Calculated properties

Compound; Space group; Case; expt.; Functional; Remark; Result
Zr6CN2; P-31m; -; -; r²SCAN; -; "density 6.50 g cm⁻³; E_compound − E_competing phases 41 meV/atom; atomization energy per atom 6.84 eV per atom; density of states at the Fermi energy 0.50 per eV per atom"
Mg2In7(203) surface; C2/m; -; -; r²SCAN; -; vacuum work function 4.07 eV
Y3Mg2Pd3; P63/mcm; -; -; r²SCAN; -; calculated band gap 0.00 eV
lithium metagermanate (Li2GeO3); Cmc21; -; -; Boltzmann equation in the hybrid HSE06; -; "HSE06 coherence fraction κ_C/(κ_P + κ_C) at 300 K 3.72 %; κ_L anisotropy (max/min) at 300 K from the HSE06 phonon BTE 1.80; smallest eigenvalue of κ_lat (HSE06, phonon BTE, T = 300 K) 7.86 W/m-K; mode-averaged phonon linewidth normalized by frequency at 300 K with the HSE06 hybrid functional 1.8 %; average κ_L at 300 K (HSE06, BTE) 10.63 W/m-K"
Mn2Fe3(20-1) surface; C2/c; -; -; r²SCAN; -; vacuum work function 4.48 eV
cadmium orthosilicate (Cd2SiO4); Pnma; -; -; HSE; -; magnetization M 0.00 Bohr magnetons per atom
SmInS3; Pnma; temperature: 300; -; HSE; -; "HSE06 BTE lattice thermal conductivity κ_L in the best-conducting direction at 300 K 1.31 W/m-K; HSE06-BTE average κ_lat at 300 K with no isotope scattering 1.06 W/m-K; HSE06-BTE ratio of four-phonon to total scattering for heat-conducting modes at T = 300 K 9.1 %; κ-weighted median phonon MFP (HSE06, BTE, 300 K) 5.0 nm; HSE06 lattice thermal conductivity in the a direction at 300 K from the phonon BTE 0.89 W/m-K; bb component of the lattice thermal conductivity tensor at 300 K (BTE with HSE06 force constants) 1.31 W/m-K"
EuIr2P2; P3221; -; -; r²SCAN; without scattering by spins; "r2SCAN phonon thermal conductivity in the a direction at 300 K from Boltzmann transport theory 4.34 W/m-K; b-axis lattice thermal conductivity at 300 K from the Boltzmann transport equation with r2SCAN 4.34 W/m-K; r2SCAN BTE lattice thermal conductivity along c at 300 K 7.96 W/m-K; lattice contribution to the thermal conductivity at 300 K (directional average, single isotope per element, r2SCAN + BTE) 5.59 W/m-K; largest eigenvalue of κ_lat (r2SCAN, phonon BTE, T = 300 K) 7.96 W/m-K"
NbRh8; I4/mmm; -; -; r2SCAN+rVV10; -; "density 12.11 g cm⁻³; E_compound − E_competing phases 23 meV/atom; atomization energy per atom 6.16 eV per atom; density of states at the Fermi energy 0.94 per eV per atom"
CuZr4S8; P3m1; -; -; r²SCAN; -; calculated band gap 0.00 eV
Pd5GeSb(100) surface; P4/mmm; -; -; r²SCAN; -; surface formation energy 1.24 J/m2
TmZrN2; R-3m; -; -; r²SCAN; -; "density 9.41 g cm⁻³; E_compound − E_competing phases -2 meV/atom; density of states at the Fermi energy 0.23 per eV per atom"
Mg3Ga3Al; Imm2; -; -; r²SCAN; -; calculated band gap 0.00 eV
AgIn5S8; F-43m; -; -; r2SCAN+rVV10; -; ΔE_f -0.73 eV per atom
TiNb2C2; P-3m1; -; -; r²SCAN; -; ΔE_f -0.69 eV per atom
Na2CdSiO4; I-42m; -; -; r²SCAN; -; calculated band gap 2.62 eV
BaCeO3; Pnma; -; volume = 17.02 Å³/atom (298 K, diffraction); r²SCAN; -; volume 17.1 Å3/atom
YScS2(10-14) surface; R-3m; -; -; r²SCAN; -; vacuum work function 2.46 eV
Zr2Se3; R-3; -; -; r²SCAN; -; "intermediate-to-maximum principal plasma frequency ratio 1; α_sol (flat surface) 61 %; visible light transmission (VLT) at 10 nm film thickness 61 %; negative of the ratio of the real to the imaginary part of the permittivity at 633 nm 0.00; reflectance at 633 nm 27 %; polarised reflectance contrast ΔR at 633 nm 7 points"
Pb2UO2(PO4)2; P-1; (100) surface; -; r²SCAN; -; surface formation energy 0.41 J/m2
BaTa2O6; P-31m; -; -; r²SCAN; -; "shear modulus 39 GPa; modulus of elasticity 104 GPa"
beta-NaSn; -; -; -; HSE; -; calculated band gap 0.73 eV
olivine-type CaYGaO4; Pnma; -; -; DD-RSH-CAM with spin-orbit coupling; -; calculated band gap 7.06 eV
ScNi3Si2; Pmmn; -; -; r²SCAN; -; B_0 169 GPa